Crystal; Space group; Case; Functional; Remark; Result; experiment
tetragonal Au4Hf; I4/m, tetragonal; -; HISS; -; V/N 17.7 Å^3/atom; -
AuCu; I41/amd; -; HSE; -; V/N 14.9 Å^3/atom; AuCu (P4/mmm): volume 14.39 Å³/atom (diffraction)
monoclinic GaSc4PS2; P2/m, monoclinic; -; HSE; -; enthalpy of formation -1.59 eV per atom; -
2H-SnS2; P-3m1, trigonal; -; PET-OMAD-S+D3(BJ) (machine-learned potential); -; "average κ_L at 300 K 9.954 W m⁻¹ K⁻¹; κ_L perpendicular to c at 300 K 13.56 W m⁻¹ K⁻¹; c-axis lattice thermal conductivity at 300 K 2.750 W m⁻¹ K⁻¹; average lattice thermal conductivity of the isotopically pure crystal at 300 K 10.23 W m⁻¹ K⁻¹"; SnS2 (P-3m1): thermal conductivity 3.45 W/(m K) (nanostructure, 16 nm, in the basal plane, 295 K, microfabricated thermoelectric measurement platform)
L12 Pt3Cr; -; (001) biaxial strain, ε = +1.5%; BEEF-vdW; without LO-TO splitting; maximum zone-center phonon frequency (no LO-TO splitting) 189 cm-1; -
tetragonal AlTi4Mg3; P4/mmm, tetragonal; -; optB86b-vdW; -; enthalpy of formation 0.12 eV per atom; -
monoclinic PbSn2GeSe8; P2/m, monoclinic; +4.5% shear, axes [100] and [010]; rVV10; -; lowest zone-centre optic mode frequency (negative when imaginary) -46.62 cm-1; -
InGa2AlO6; R-3; -0.75% biaxial strain in the (0001) plane; r²SCAN; -; static dielectric constant ε_0 12.7; -
hexagonal AuLaO2; P6_3/mmc, hexagonal; -; PET-MAD-S 1.6+D3(BJ) (machine-learned potential); -; V/N 19.1 Å^3/atom; -
cubic double perovskite TaScBa2O6; -; -; rev-vdW-DF2; doubtful: it includes the strain energy of another functional's geometry; enthalpy of formation -3.47 eV per atom; -
trigonal Te; P3_121, trigonal; +1.5% shear, axes [0001] and [1-100]; optB88-vdW; without LO-TO splitting; maximum zone-center phonon frequency (no LO-TO splitting) 127 cm-1; unstrained Te (crystalline tellurium, P3121): highest zone-centre phonon 142 cm⁻¹ (Raman scattering)
tetragonal PtMgSrGe2; I-4m2, tetragonal; (001) biaxial strain, ε = +0.75%; GGA-PBEsol; -; lowest zone-centre optic mode frequency (negative when imaginary) 70.80 cm-1; -